First-principles data

Crystal	Space group	System	Functional	Remark	Result	lab value
Ti$_{2}$InN (titanium indium nitride)	#160	-	r²SCAN	-	enthalpy of formation -1.20 eV atom⁻¹	-
intermetallic Ba$_{2}$Pt$_{3}$CuSn$_{4}$	#115	+4.5% [001] uniaxial strain, lateral dimensions fixed	r2SCAN-L	-	N(E) within ~0.2 eV of E$_{F}$ 0.542 states/eV per atom	-
Ba$_{2}$FeNbO$_{6}$ (barium iron niobium oxide)	#123	initial space group P4/mmm	LAK	-	magnetic moment 0.49 μB per atom	-
Ge$_{7}$Se$_{6}$Te	#12	-	PBEsol	-	enthalpy of formation -0.21 eV atom⁻¹	-
CsRbAgAs	P21/m	on the lattice of CsRbAgSb	rSCAN	-	electron band mass 0.25 m₀	-
TaHfTeSSe$_{2}$	#12	under biaxial strain of +1.6% in the (010) plane	rev-vdW-DF2	-	calculated electronic band gap 0.00 eV	-
Sc$_{2}$Sb$_{4}$O$_{8}$BrCl	#139	-	PBEsol	-	lowest optical phonon frequency at Γ (imaginary shown as negative) 74.90 cm-1; average ε$_{∞}$ 6.966; long-wavelength refractive index n$_{∞}$ averaged over polarisation directions 2.639	-
Fe$_{2}$Cu$_{2}$Sr$_{3}$O$_{5}$Se$_{2}$	#139	-	PBEsol+U	-	largest atomic spin magnetic moment 4.271 μ_B	ordered moment = 3.6 μB (for Fe, 2 K, neutron powder diffraction)
Cu4Zn5	I4/mmm	-1% biaxial strain in the (001) plane	PBEsol	-	N(E) within ~0.2 eV of E$_{F}$ 0.224 states/eV per atom; mean in-plane stress σ$_{∥}$ (positive = tensile) -0.499 GPa	-
intermetallic MoIr$_{3}$Al$_{2}$	#123	-	AM05	doubtful: it includes the strain energy of another functional's geometry	enthalpy of formation -0.69 eV atom⁻¹	-
MnP-type MoAs	-	uniaxial [010] strain of +1.5%	r²SCAN	-	V/N 16.4 Å^3/atom	-
ZrHfSe$_{2}$Te$_{2}$	#164	at the lattice parameters of HfTiSe$_{2}$Te$_{2}$	LDA	doubtful	N(E) within ~0.2 eV of E$_{F}$ 0.290 states/eV per atom	-
SrPdFeP$_{2}$ (strontium palladium iron phosphide)	#22	-	PET-OMat-S (machine-learned potential)	-	shear modulus (VRH average) 22.44 GPa; aggregate Young's modulus Y (VRH) 59.62 GPa; highest Gamma-point phonon wavenumber of the calculated cell 352.8 cm-1; ν$_{H}$ 0.328; longitudinal sound velocity v$_{l}$ (polycrystalline) 3.940 km/s; aggregate shear-wave velocity V$_{S}$ 1.991 km/s	-
Ga$_{2}$STe$_{2}$	#44	-	PBEsol	-	bulk modulus B$_{0}$ 27 GPa	-
Ga$_{2}$CS	#122	-	PBEsol	-	static dielectric constant κ 13.0	-
intermetallic CuIn$_{2}$Bi	#160	-	r²SCAN	-	a 4.384 Å; unit-cell parameter c 17.81 Å; D$_{calc}$ 8.437 g/cm^3; nearest-neighbor distance averaged over all atoms 2.740 Å; minimum distance from Bi to its nearest neighbors 2.793 Å; distance from Bi to its farthest first-shell neighbor 3.223 Å	-
NaCl (sodium chloride)	#160	-	PBEsol	-	bulk modulus B$_{0}$ 17 GPa	NaCl (Fm-3m): bulk modulus = 24 GPa (300 K)
Al$_{6}$O (aluminum oxide)	#166	-	PBEsol	-	enthalpy of formation -0.40 eV atom⁻¹	-
S$_{2}$As$_{2}$O$_{9}$	#14	-	r2SCAN+D3(BJ)	-	V/N 13.8 Å^3/atom	volume = 14.13 Å³/atom (diffraction)
Ti3HfMn4	Fmmm	-	SevenNet-0 (machine-learned potential)	-	shear modulus (VRH average) 35.07 GPa; aggregate Young's modulus Y (VRH) 98.60 GPa; ν$_{H}$ 0.406; longitudinal sound velocity v$_{l}$ (polycrystalline) 5.264 km/s; aggregate shear-wave velocity V$_{S}$ 2.099 km/s; elastic Debye temperature θ$_{D}$ 292.8 K	-
AlZnPSe	#160	-	r2SCAN+SOC	-	enthalpy of formation -0.79 eV atom⁻¹	-
P$_{3}$Se$_{4}$	#166	-	rVV10	-	enthalpy of formation 0.17 eV atom⁻¹	-
intermetallic Co$_{7}$Al	#225	under biaxial strain of +1.5% in the (001) plane	r²SCAN	-	magnetic moment 1.44 μB per atom	-
intermetallic Nb$_{5}$CuAl$_{4}$	#123	under biaxial strain of -0.8% in the (110) plane	optPBE-vdW	-	N(E) within ~0.2 eV of E$_{F}$ 0.624 states/eV per atom; energy relative to the unstrained structure 0.404 meV/atom; mean in-plane stress σ$_{∥}$ (positive = tensile) -0.603 GPa	-